## VLiOS (space group P3m1)
HSE06 results
calculated band gap: 0.0 eV

## Ge5SiN8 (space group R-3m), -1.5% biaxial strain in the (0001) plane
HSE06@PBE results
calculated band gap: 3.3 eV

## HfSe2 (space group P42/nmc)
PW91 results
remark: doubtful: the gap is so narrow that the bands may be crossed or inverted
calculated band gap: 0.1 eV
experimental value: HfSe2 (phase not stated): band gap 1.13 eV (single crystal, 298 K, indirect, E perpendicular to c, optical transmission)

## 2H-SnS2 (space group P-3m1), +1% biaxial strain in the (0001) plane
r2SCAN+D3(BJ) results
calculated band gap: 1.6 eV
experimental value: unstrained SnS2 (P-3m1): band gap 2.2 eV (298 K, direct)

## Pb3STe2 (space group I4/mmm)
B3LYP results
calculated band gap: 1.2 eV

## ordered Sn0.5Ge0.5 (space group P6_3mc), +1.6% uniaxial strain along [11-20]
HSE06 results
remark: doubtful: the step to a band edge, which was taken from another method's bands, may not hold here
calculated band gap: 0.0 eV

## yttrium scandium aluminum nitride YScAl2N4 (space group P2/m), -1% biaxial strain in the (001) plane
optB88-vdW results
calculated band gap: 0.7 eV

## InGaTe2 (space group Pm), on the lattice of InGaSe2
PBE+D3(BJ) results
calculated band gap: 0.0 eV

## hafnium molybdenum oxide HfMoO5 (space group Pm), +1.5% biaxial strain in the (001) plane, other dimensions held
PBEsol results
calculated band gap: 0.4 eV

## Ruddlesden–Popper NiK2F4
r2SCAN results
calculated band gap: 2.5 eV

## wurtzite AlN (space group P6_3mc), -1.5% uniaxial strain along [11-20]
GW (G₀W₀@PBE) results
calculated band gap: 5.9 eV
experimental value: unstrained AlN (wurtzite, P63mc): band gap 6.2 eV (298 K)

## Pd3Bi2Se2 (space group C2/m), +1% biaxial strain in the (100) plane
LDA results
calculated band gap: 0.0 eV
experimental value: unstrained Pd3Bi2Se2 (C2/m): band gap 0 eV (a metal, no gap)

## cuprite Cu2O
PBE results
calculated band gap: 0.5 eV
experimental value: band gap 2.17 eV (yellow exciton series)

## barium lead niobium oxide BaPbNb2O6 (space group P4/mmm), on the lattice of BaPbTi2O6
WC results
calculated band gap: 0.0 eV

## SnSeTe (space group P-3m1)
PBE results
calculated band gap: 0.0 eV

## manganese zinc selenide MnZnSe2 (space group P-3m1)
optB88-vdW results
remark: doubtful: the gap is so narrow that the bands may be crossed or inverted
calculated band gap: 0.1 eV

## LaNiLi intermetallic (space group P-62m), -2.4% uniaxial strain along [0001]
PBE+SOC results
calculated band gap: 0.0 eV

## zinc-blende ZnSe
r2SCAN results
calculated band gap: 1.7 eV
experimental value: band gap 2.82 eV (zincblende, direct)

## CrTi2CN2 (space group P-3m1)
PW91 results
calculated band gap: 0.0 eV

## PbTa4C4Sn (space group P3m1)
r2SCAN results
calculated band gap: 0.0 eV

## tetragonal GeO2, +2.25% biaxial strain in the (110) plane, other dimensions held
PBEsol results
calculated band gap: 0.5 eV
experimental value: unstrained GeO2 (rutile, P42/mnm): band gap 4.68 eV (10 K, optical absorption)

## goethite (HFeO2) (space group Pnma), -0.75% biaxial strain in the (001) plane
PBE results
remark: not the ground state
calculated band gap: 0.0 eV

## NaCl-type LuS, -3% biaxial strain in the (110) plane, other dimensions held
PBE+D3(BJ) results
calculated band gap: 0.0 eV

## ordered Ta0.5Nb0.5SSe, two-dimensional crystal, +1% uniaxial strain along a shortest lattice vector
PBEsol results
calculated band gap: 0.0 eV